Q: What does DFT-PBE give for PtMn in P4/mmm, no. 123?
A: The density of states within about 0.4 eV of the Fermi energy is 0.527 states/eV per atom and the largest on-site spin moment is 3.624 μ_B.
In experiments on it, the ordered moment is 4.3 μB (for Mn, atomically ordered).

Q: What does DFT-PBE give for EuFe2PAs in I4mm (-1.6% uniaxial strain along [100])?
A: The atomic volume is 16.1 Å3/atom.

Task: estimate the rev-vdW-DF2 result for L11 NiCu in R-3m (-2.4% uniaxial strain along [1-100]).
Answer: theoretical energy band gap 0.00 eV

Task: estimate the DFT-PBEsol result for Na4OI2 in I4/mmm (remark: without LO-TO splitting).
Answer: maximum zone-center phonon frequency (no LO-TO splitting) 366 cm^-1

Task: estimate the DFT-PBE result for SnNi4V4Si3 in P-43m, no. 215 (-2.4% [111] uniaxial strain).
Answer: lattice parameter a 5.569 Å, crystallographic density D_x 6.170 g/cm³, mean NN distance 2.347 Å, shortest V–neighbor distance in the first coordination shell 2.252 Å, longest V–X distance (X = first-shell neighbor) 2.483 Å and average transverse strain 0.716 %

Q: What does SevenNet-l3i5 (machine-learned potential) give for ZrW2Si2 in I4/mmm, no. 139?
A: The ΔE_f is -0.42 eV per atom.

Q: What does DFT (r2SCAN) give for SiC in P-6m2, no. 187?
A: The density of states within about 0.2 eV of the Fermi energy is 0.266 states/eV per atom and the average electron speed at the Fermi level is 11.32 10⁵ m/s.

Q: What does DFT-PBE give for SrAgSeCl in P4/nmm?
A: The lowest zone-centre optic mode frequency (negative when imaginary) is 34.79 cm^-1.

Task: estimate the PBE+D3(BJ) result for a sheet of GaP.
Answer: E_vac − E_CBM 4.15 eV

Task: estimate the DFT-PBEsol result for cubic TiBaO3 in Pm-3m, no. 221 (-3.6% [111] uniaxial strain).
Answer: theoretical energy band gap 1.61 eV
As measured, unstrained TiBaO3 (Pm-3m) has a band gap of 3.41 eV (thermal gap from high-temperature equilibrium conductivity (above 600 C), conductivity minimum vs PO2).

Q: What does PBE0 give for La3Si2N3O4 in Immm, no. 71 ((001) plane strained biaxially by +2.25%)?
A: The theoretical min. direct gap is 3.549 eV.

Q: What does PET-OMAD-S (machine-learned potential) give for ordered In0.5Ga0.5Sb in P3m1, no. 156 (+1.5% [1-100] uniaxial strain)?
A: The lowest zone-centre optic mode frequency (negative when imaginary) is 33.72 cm^-1.

Q: What does MACE-MPA-0 (machine-learned potential) give for TaHfN2 in P-3m1, no. 164?
A: The ΔE_f is -1.18 eV per atom.

Task: estimate the DFT-PBEsol result for PtCo in R-3m, no. 166 (at 4 GPa).
Answer: atomic volume 12.8 Å3/atom
In experiments on PtCo (P4/mmm) at ambient pressure, the volume is 13.34 Å³/atom (diffraction).

Task: estimate the MACE-MPA-0 (machine-learned potential) result for Ga2GeSiO7 in Cm, no. 8.
Answer: lowest zone-centre optic mode frequency (negative when imaginary) -34.66 cm^-1

Q: What does rev-vdW-DF2 give for MnBaAsCl in Cm, no. 8 (+3.6% equibiaxial strain in (001), other strain components zero)?
A: The theoretical energy band gap is 0.65 eV.

Q: What does MACE-MPA-0 (machine-learned potential) give for NiPtGe2 in Pmc21, no. 26 ((001) plane strained biaxially by +1.2%)?
A: The strain energy per atom is 1.731 meV/atom and the mean biaxial stress (tension positive) is 1.510 GPa.

Task: estimate the DFT-PBEsol result for ordered Ga0.25In0.75As in Pmm2, no. 25.
Answer: B_0 60 GPa

Task: estimate the DFT-PBEsol result for AlGa4P2As3 in I-4m2, no. 119.
Answer: directionally averaged hole effective mass (harmonic mean) 0.161 m_e

Q: What does optB88-vdW give for NaK3S2O8 in P-3m1, no. 164 ((10-10) plane strained biaxially by +1.2%) (remark: doubtful)?
A: The directionally averaged hole effective mass (harmonic mean) is 4.553 m_e.

Q: What does PET-MAD-S 1.6 (machine-learned potential) give for CuAu-type InCuSe2 (at 1.5 GPa) (remark: without LO-TO splitting)?
A: The maximum zone-center phonon frequency (no LO-TO splitting) is 212 cm^-1.
Experiment gives InCuSe2 (I-42d) at ambient pressure a highest zone-centre phonon of 212 cm⁻¹ (unpolarised far-infrared reflectivity).

Task: estimate the HSE06@PBE result for ordered In0.5Al1.5O3 in R3, no. 146.
Answer: theoretical min. direct gap 5.251 eV

Q: What does PET-OMat-S (machine-learned potential) give for Co3TaTi2 in Cm, no. 8 (-2.4% [001] uniaxial strain)?
A: The atomic volume is 13.6 Å3/atom.

Q: What does DFT-PBEsol give for SnRuSr2O6 in I4/m, no. 87?
A: The density of states within about 0.4 eV of the Fermi energy is 0.358 states/eV per atom, the spin polarization P close to the Fermi level is -82.91 % and the largest on-site spin moment is 1.055 μ_B.